First-principles data

ordered AgCl0.5Br0.5 (R-3m), neutral native Ag interstitial, in-plane biaxial strain of -1.5%, (0001) orientation (pseudocubic {111}), 28-atom simulation cell, elemental phases as reference / PBE / formation energy 1.64 eV
GaInSc2O6 (R3), neutral Ga antisite on the Sc site (site 1 of 2), supercell of 40 atoms / AM05 / calculated widest gap near the Fermi level 3.110 eV / calculated gap between filled and empty levels 3.110 eV
Pb2TiSnO6 (I4mm), neutral O vacancy (site 2 of 3), 30-atom cell / PBEsol / largest shift of a host atom 0.631 Å
MoWS2Se2 (Cm) / vdW-DF / hole mass (harmonic mean over directions) 0.754 m_e
ordered InP0.5Sb0.5 (R3m), Te-on-Sb substitution, 1 in every 7 substituted / PBE (remark: doubtful) / density of states within about 0.4 eV of the Fermi level 0.109 states/eV per atom
rock-salt AgBr (Fm-3m), (001) surface, 11.7 Å film / r²SCAN / electron affinity 4.29 eV; vs measured: AgBr (Fm-3m): electron affinity = 3.5 eV
NbAlN2 (11-20) surface (R-3m), t_film = 4.3 Å / PBEsol / density of states within about 0.2 eV of the Fermi level 0.360 states/eV per atom
ordered Hf0.5Ti0.5O2 (100) surface (I-4m2), t_film = 7.8 Å / HSE03 / electron affinity 3.51 eV
Co3Ti3Si2Ge (P-6) / PET-OMat-S (machine-learned potential) / volume 13.2 Å³/atom
Ni2AsBi (P-6m2), In-on-Bi substitution, 1 in every 8 substituted / PBEsol / density of states within about 0.4 eV of the Fermi level 0.587 states/eV per atom
SnPbSrBa5O2 (P4/mmm) / LDA / energy of mixing from Sr6PbSnO2 and Ba6PbSnO2 in the P4/mmm structure 5.976 meV/atom
Cs2SiCl3F3 (Fmm2) / LDA / formation energy -2.60 eV/atom
ordered ZnS0.5Se0.5 (11-20) surface (R3m), t_film = 7.8 Å / SevenNet-0 (machine-learned potential) / surface energy 0.37 J/m2
PtVSSe3 (Pm), sheet, layer number N = 1 / PBE+D3(BJ) / net magnetic moment 0.15 μB/atom
Al5Zn2 (100) surface (C2/m), t_film = 9.4 Å / PBEsol / density of states within about 0.2 eV of the Fermi level 0.433 states/eV per atom
In6Te2Se3S (Cm) / PBE+D3(BJ) / hole mass (harmonic mean over directions) 0.133 m_e
GeBi2Te4, neutral Bi antisite on the Te site (next to 3 Ge) in a sheet, 28-atom simulation cell, biaxially strained in-plane by +1% / vdW-DF-C09 / calculated gap between filled and empty levels 0.000 eV
willemite-II silicon nitride (I-43d), neutral vacant N site, supercell of 28 atoms / mBJ / net spin moment of the cell 1 μB / largest spin moment on one atom 0.103 μB
WGeSi (I4mm), neutral H interstitial, 27-atom cell / PBE / density of states within about 0.4 eV of the Fermi level 0.189 states/eV per atom
SnSe2O6 (P2_1/c) / PBEsol / lattice constant a 4.809 Å / lattice constant b 8.594 Å / lattice constant c 7.015 Å / density 4.568 g/cm³ / mean distance to the nearest neighbour 1.761 Å / β of the conventional cell 110.9 °; vs measured: a = 4.784, b = 8.529, c = 6.943 Å (single crystal, single-crystal X-ray diffraction, on the paper's own axes), density = 4.68 g/cm³ (β, monoclinic, single crystal, calculated from X-ray cell)
ZrSSe (P-6m2), I substituting for Se, 1 in 8 / LDA (remark: doubtful: it includes the strain energy of another functional's geometry) / substitution energy -0.68 eV
Pd4Sb4Te3Se (R3) / r²SCAN / volume 23.5 Å³/atom
ordered Ga0.5Al0.5Sb (11-20) surface (R3m), t_film = 8.6 Å / LDA / electron affinity 4.31 eV
Sn7GeSi4C4 (Cm) / PET-OMat-S (machine-learned potential) / formation energy 0.21 eV/atom
ordered Mg0.75Zn0.25O (11-20) surface (P3m1), t_film = 8.0 Å / MACE-MPA-0 (machine-learned potential) / surface energy 1.25 J/m2
2H-aluminum nitride, neutral native N interstitial, supercell of 48 atoms, under nitrogen-rich conditions / r²SCAN+D4 (remark: doubtful: it includes the strain energy of another functional's geometry) / formation energy 4.79 eV
Ba3AgN (P6_3/mmc) / PET-OMAD-S (machine-learned potential) / volume 33.7 Å³/atom
MnCdTe2 (11-20) surface (P-3m1), t_film = 8.1 Å / LDA (remark: doubtful) / density of states within about 0.2 eV of the Fermi level 0.198 states/eV per atom / spin polarisation near the Fermi level 36.14 %
Al3Ru2 (001) surface (I4/mmm), t_film = 21.4 Å / PBEsol / surface energy 1.46 J/m2
AlBAs2 (R3m), neutral As antisite on the Al site, relative to the pure elements, supercell of 28 atoms / PBE (remark: doubtful: it includes the strain energy of another functional's geometry) / formation energy 2.19 eV
Al3GaZnMg5O12 (Cm) / PBE / mean electron effective mass 0.32 m_e
Zn2MgO3 (R3), Cu-on-Zn substitution (site 2 of 2), 1 in every 8 substituted / MACE-MPA-0+D3(BJ) (machine-learned potential) / substitution energy 2.42 eV